DFT results

Measurements on unstrained LiC (Immm) find a volume of 11.99 Å³/atom (diffraction). According to DFT (PBEsol), LiC [Immm] (-2.4% biaxial strain in the (001) plane) has a mean atomic volume of 11 Å3/atom.

At the PET-OMat-S (machine-learned potential) level, NiTiSi2 [P4/mmm] (-1.5% biaxial strain in the (001) plane) shows a mean atomic volume of 13 Å3/atom.

According to PET-MAD-S 1.6+D3(BJ) (machine-learned potential), Y4As2S3 [P-6m2] has a mean atomic volume of 25 Å3/atom.

According to SevenNet-0 (machine-learned potential), Ga3InP4 [Amm2] has a mean atomic volume of 22 Å3/atom.

As measured, Bi (R-3m) at ambient pressure has a volume of 35.07 Å³/atom (78 K, diffraction). At the DFT (PBEsol) level, Bi [P4/nmm] (at 1 GPa) shows a mean atomic volume of 33 Å3/atom.

According to GFN1-xTB (tight binding), MoWNbS6 [Cm] (+1.5% biaxial strain in the (010) plane) has a mean atomic volume of 17 Å3/atom.

At the PET-MAD-S 1.6 (machine-learned potential) level, Al3GaN4 [Cc] shows a mean atomic volume of 11 Å3/atom.

According to DFT (PBEsol), HfZr2NbSe8 [R3m] (at 4 GPa) has a mean atomic volume of 20 Å3/atom.

At the DFT (PBE) level, IrTiO3 [R-3] shows a mean atomic volume of 11 Å3/atom.

At the LAK level, TaSi [Cmmm] shows a mean atomic volume of 16 Å3/atom.

According to r2SCAN meta-GGA, AuAgO [P4/mmm] has a mean atomic volume of 16 Å3/atom.

According to SevenNet-l3i5+D3(BJ) (machine-learned potential), zincblende aluminum phosphide [F-43m] (-2.4% biaxial strain in the (110) plane) has a mean atomic volume of 20 Å3/atom.